Simulation summary

Calculations on a (11$\bar{2}$0) slab of Sc$_3$AlN$_4$ [#166] (4.7 Å film) with SCAN yield an E$_{vac}$ − E$_{VBM}$ of 3.41 eV.
With PBE0@PBE, we obtain for an ultrathin sheet of P-gold monobromide (1 layer) a theoretical electronic band gap of 3.67 eV.
Calculations on a neutral Br$_{Cl}$ center (site 1 of 3) in Tl$_5$RbCl$_5$Br [#47] (24-atom cell) with HSE06@PBE yield a theoretical max. energy gap near E$_F$ of 3.260 eV and a theoretical E$_{LUMO}$ − E$_{HOMO}$ of 3.260 eV.
Calculations on BiSbSTe$_2$ [#160] with MACE-MPA-0+D3(BJ) (machine-learned potential) yield a bulk modulus B$_0$ of 39 GPa.
With DFT (PBEsol), we obtain for a (10$\bar{1}$0) slab of silicon carbide [#194] (12.4 Å film) an average nearest-neighbour interatomic distance of 1.996 angstrom, a distance between the top and bottom atomic planes of the slab of 11.28 angstrom and a minimum interatomic distance of 1.953 angstrom.
Calculations on a C$_{N}$ center in willemite-II silicon nitride [#220] (1 in 16) with WC (remark: doubtful: it includes the strain energy of another functional's geometry) yield a substitutional energy of 3.32 eV.
Calculations on ZnCdHg$_2$S$_3$Se [#25] with PBEsol+D3(BJ) (remark: doubtful: the gap is so narrow that the bands may be crossed or inverted) yield a theoretical electronic band gap of 0.05 eV.
Calculations on an ultrathin sheet of In$_3$Ga$_5$Se$_8$ with DFT (PBE) yield an electron affinity (EA) of 4.07 eV.
Calculations on a Bi$_{Sn}$ center in SnGe$_2$O$_6$ [#15] (1 in 4) with DFT (r2SCAN) yield a total magnetic moment per cell of 1 Bohr magnetons and a maximum site-projected spin moment of 0.185 Bohr magnetons.
Calculations on the (11-20) surface of LaYS3 [P3m1] (4.5 Å film) with DFT (PBEsol) yield a theoretical smallest valence-to-conduction band gap at the same k-point of 2.252 eV. When bulk LaYS3 (P21/m) is measured, the band gap is 2.0 eV (at an unstated temperature).
With DFT (PBE), we obtain for a (1 1 1) slab of L12 AlFe$_3$ [#221] (6.2 Å film) a theoretical electronic band gap of 0.00 eV. As measured, bulk AlFe3 (Fm-3m) has a band gap of 0 eV (metallic, no gap).
With DFT (PBEsol), we obtain for w-boron nitride a theoretical electronic band gap of 4.98 eV. Experimentally, BN (hexagonal, P63/mmc) has a band gap of 5.95 eV (single crystal, direct).
With revPBE, we obtain for a Te$_{Se}$ center (next to 4 Mg and 2 Zn) in MgZnSe$_2$ [#123] (1 in 16) a density of states within about 0.4 eV of the Fermi energy of 0.088 states/eV per atom.
Calculations on an ultrathin sheet of SnSSe [#156] (3 layers) with DFT (LDA) (remark: doubtful) yield a hole effective mass (harmonic mean over directions) of 0.379 m_0.
With DFT (r2SCAN), we obtain for the (010) surface of IrNiGe2 [P21/m] (3.6 Å film) a work function Φ of 4.79 eV.
With DFT (PBEsol), we obtain for In$_2$GaSb$_3$ [#44] a lowest optical phonon frequency at Γ (imaginary shown as negative) of 40.00 cm⁻¹.
Calculations on YSc3In2N6 [Pmm2] with PET-OMat-S (machine-learned potential) yield a volume of 12.6 Å³ per atom.
Calculations on a (1 1 0) slab of purple plague (AuAl$_2$) [#225] (8.6 Å film) with SevenNet-l3i5 (machine-learned potential) yield a surface formation energy of 0.98 J/m².
Calculations on Ti$_4$CdAlC$_2$ [#187] with DFT (PBEsol) yield a density of states within about 0.4 eV of the Fermi energy of 0.537 states/eV per atom.
With DFT (LDA), we obtain for an ultrathin sheet of BiSbSeTe$_2$ [#160] (1 layer) an energy of cleavage of 0.35 J/m².
With r2SCAN+rVV10, we obtain for a neutral V$_{Al}$ center (next to 8 Rh) in IrRh$_4$Al$_5$ [#83] (30-atom cell) (remark: doubtful) a density of states within about 0.4 eV of the Fermi energy of 0.180 states/eV per atom.
With DFT (PBEsol), we obtain for Ta$_3$Nb$_3$C$_4$N$_2$ [#5] (remark: doubtful: it includes the strain energy of another functional's geometry) an enthalpy of mixing ΔH$_{mix}$ from the C2 end members TaNbN$_2$ and TaNbC$_2$ of -28.97 meV per atom.
With DFT (LDA), we obtain for Ba6SiGeO10 [I-42m] a theoretical electronic band gap of 2.92 eV.
Calculations on a (1 0 0) slab of Al$_3$N$_2$As [#44] (6.6 Å film) with DFT (PBEsol) yield a theoretical smallest valence-to-conduction band gap at the same k-point of 1.963 eV.
With DFT (PBE), we obtain for nickel monoxide [#166] a maximum site-projected spin moment of 1.324 Bohr magnetons. In the lab, NiO (R-3m) shows an ordered moment of 2 μB (rhombohedral, for Ni, neutron diffraction).
With WC, we obtain for SnGe$_2$SiO$_8$ [#2] a volume of 9.9 Å³ per atom.
With DFT (PBEsol), we obtain for MnFeGa2F10 [C2/m] an E$_f$ of -2.51 eV per atom.
Calculations on an ultrathin sheet of 3R-molybdenum(IV) sulfide (3 layers) with DFT (LDA) (remark: doubtful) yield an E$_{vac}$ − E$_{VBM}$ of 5.54 eV. Experimentally, MoS2 (2H monolayer, P63/mmc) has an ionisation energy of 6.02 eV (monolayer, UPS).
With PBE+D3(BJ), we obtain for the (010) surface of GeSnO4 [Cmmm] (13.1 Å film) an electron affinity (EA) of 6.40 eV.
Calculations on a N$_{O}$ center (site 2 of 8) in HfTi$_3$O$_8$ [#8] (12.5% N) with rev-vdW-DF2+U yield a theoretical max. energy gap near E$_F$ of 1.049 eV and a theoretical E$_{LUMO}$ − E$_{HOMO}$ of 0.309 eV.
With r2SCAN+D3(BJ), we obtain for a N$_{S}$ center (next to 3 In) in InGaSSe [#160] (1 in 8) a lattice parameter a of 3.783 angstrom, a lattice constant c of 48.08 angstrom, a ⟨d$_{NN}$⟩ (dopant site, 3-fold coordination) of 2.139 angstrom and a change in cell volume per atom of -1.858 %.
With rev-vdW-DF2, we obtain for an ultrathin sheet of SnMoO$_5$ [#11] (2 layers) an electron affinity (EA) of 6.11 eV.